Calculated properties

Task: estimate the hybrid DFT (HSE06) result for tetragonal CsAuCl3 perovskite (space group I4/mmm).
Answer: energy of formation -1.1 eV/atom

Q: What does RPBE give for monoclinic K3YF6?
A: The energy of formation is -3.3 eV/atom.

Task: estimate the hybrid DFT (HSE06) result for K2Hg3Sn2S8 (space group Aea2) (on the r2SCAN+rVV10 structure).
Answer: theoretical band gap 2.2 eV
Experiment gives it a band gap of 2.39 eV (α, orthorhombic).

Q: What does B3LYP give for rutile-type MnF2?
A: The theoretical band gap is 4.9 eV.
Experimentally, MnF2 (P42/mnm) has a band gap of 9.0 eV (rutile).

Q: What does r²SCAN+rVV10 give for BaTe4O9 (space group C2/c, #15)?
A: The cohesive energy is 4.22 eV per atom.

Task: estimate the DFT-PBE result for pyrite CoS2.
Answer: lattice constant a 5.507 Å
As measured, it has a = 5.524 Å (pyrite).

Q: What does vdW-DF3-opt2 give for hcp Dy (space group P63/mmc, #194)?
A: The lattice constant a is 3.551 Å and the lattice constant c is 5.546 Å.
In the lab, Dy (P63/mmc) shows a = 3.585, c = 5.659 Å (hcp, 293 K).

Task: estimate the r²SCAN+D3 result for α-Mg3Bi2.
Answer: volume 27 Å³/atom

Task: estimate the hybrid DFT (HSE06) result for rhombohedral BiFeO3 (space group R3c).
Answer: theoretical least direct gap 3.57 eV

Task: estimate the BEEF-vdW result for zinc-blende CuCl (space group F-43m, #216).
Answer: lattice constant a 5.510 Å
As measured, it has a = 5.416 Å (nantokite).

Task: estimate the r²SCAN0 result for Pb3(B3O7)(NO3) (space group Pnma, #62).
Answer: lattice constant a 10.327 Å, lattice constant b 7.914 Å and lattice constant c 11.165 Å
In the lab, Pb3(B3O7)(NO3) (Pnma) shows a = 10.348, b = 7.891, c = 11.212 Å (293 K, diffraction, on the paper's own axes).

Task: estimate the r²SCAN+D4 result for rock-salt BaS (space group Fm-3m, #225).
Answer: volume 33 Å³/atom
Experiment gives it a volume of 32.58 Å³/atom (diffraction).